Simulation summary

thorium oxysulfide (space group P4/nmm), on the r2SCAN structure / G0W0 from PBE / calculated minimum direct energy gap 2.50 eV [experiment: band gap 2.22 eV (single crystal, single-crystal optical absorption)]
Tl2O3 (space group Ia-3) / B3LYP / calculated minimum direct energy gap 0.42 eV [experiment: band gap 1.4 eV (degenerate n-type)]
titanium(III) oxychloride (space group Pmmn) / B3LYP (remark: it relaxed far from the starting structure) / calculated minimum direct energy gap 2.62 eV [experiment: band gap 2.0 eV (orthorhombic FeOCl type, optical spectroscopy)]
LBO (lithium triborate), on the r2SCAN structure / DD-r2SCANH / calculated minimum direct energy gap 10.78 eV [experiment: band gap 7.78 eV (298 K, direct)]
lawrencite (ferrous chloride) / HSE06 / calculated minimum direct energy gap 3.61 eV
KCu₄AsS₄ (space group P2₁) / HSE06+D3 / calculated minimum direct energy gap 2.32 eV
stannite-type copper cadmium tin selenide / HSE06, corrected for spin-orbit coupling / calculated minimum direct energy gap 0.62 eV [experiment: band gap 0.89 eV (tetragonal)]
perovskite cesium calcium chloride, on the r2SCAN+rVV10 structure / DD-r2SCANH with spin-orbit coupling / calculated minimum direct energy gap 9.00 eV